CuPt-ordered AlGaAs2 (R3m) by HSE06@PBE => computed minimum direct band gap 1.341 eV
AlSb (F-43m), (110) surface, 8.7 Å film by PBEsol+D3 => computed minimum direct band gap 1.143 eV [experimental value: bulk AlSb (zincblende, F-43m): smallest direct gap 2.3 eV (295 K, critical point E0, electroreflectance)]
GeSiO4 (Cmmm) by PBE0@PBE => computed minimum direct band gap 5.388 eV
AlGaNP (P3m1), (11$\bar{2}$0)-oriented surface, 5.3 Å film by hybrid DFT (HSE06) => computed minimum direct band gap 2.235 eV
β-silicon nitride, (0001)-oriented surface, 5.8 Å film by DFT-PBE => computed minimum direct band gap 2.279 eV [experimental value: bulk Si3N4 (Fd-3m): band gap 4.85 eV (powder, soft X-ray emission and absorption)]
Ga3P2As (I-4m2), (100) surface, 5.8 Å film by DFT (LDA) => computed minimum direct band gap 0.711 eV
AlCu$_2$GaO$_4$ (Pnnm) by HSEsol => computed minimum direct band gap 3.071 eV
IGZO (R3m), (11$\bar{2}$0)-oriented surface, 5.0 Å film by HSE06+D3(BJ)-ATM => computed minimum direct band gap 2.613 eV [experimental value: bulk InGaZnO4 (R-3m): band gap 3.27 eV (powder, optical gap)]
AlCInTe (R3m), (11$\bar{2}$0)-oriented surface, 7.7 Å film by HSE06@PBE => computed minimum direct band gap 1.708 eV
Cu2O (Pn-3m), (111) surface, 12.1 Å film by DFT-PBEsol => computed minimum direct band gap 0.474 eV [experimental value: bulk Cu2O (cuprite, Pn-3m): band gap 2.1 eV]
Na3AsS4 (P-421c), (001) surface, 18.0 Å film by HSE06@PBE => computed minimum direct band gap 2.721 eV
Bi2O2Se (I4/mmm) by DFT (LDA) => computed minimum direct band gap 1.238 eV